Calculated properties

Task: estimate the DFT (PBEsol) result for Cd2MgZnS2Se2 in P3m1 (1/1 SL).
Answer: formation energy -0.79 eV/atom

Task: estimate the rSCAN result for Cu2ClBr in Pmc21 (remark: doubtful: it includes the strain energy of another functional's geometry).
Answer: formation energy -0.48 eV/atom

Task: estimate the DFT (PBEsol) result for the magnesium phosphide Mg3P2 in P-3m1.
Answer: formation energy -0.65 eV/atom
In experiments on Mg3P2 (Ia-3), the formation enthalpy is -464 kJ/mol (298 K).

Q: What does rSCAN give for Sn2Ge2SSeTe2 in Pm (2 + 2 superlattice) (remark: doubtful: it includes the strain energy of another functional's geometry)?
A: The formation energy is -0.19 eV/atom.

Q: What does optB88-vdW give for HfMoCN in P-3m1 (2 + 2 superlattice) (remark: doubtful: it includes the strain energy of another functional's geometry)?
A: The formation energy is -0.70 eV/atom.

Q: What does RPBE give for M'-type YTaO4 (remark: doubtful: it includes the strain energy of another functional's geometry)?
A: The formation energy is -3.16 eV/atom.
In the lab, it shows a formation enthalpy of -2067 kJ/mol (M' monoclinic, powder, 298 K, oxide melt solution calorimetry with literature oxide enthalpies).

Task: estimate the DFT (PBEsol) result for Ga2PAs in Cm.
Answer: formation energy -0.34 eV/atom

Q: What does SevenNet-0 (machine-learned potential) give for the lanthanum yttrium aluminum oxide LaYAl2O6 in R32 (1/1 SL)?
A: The formation energy is -3.32 eV/atom.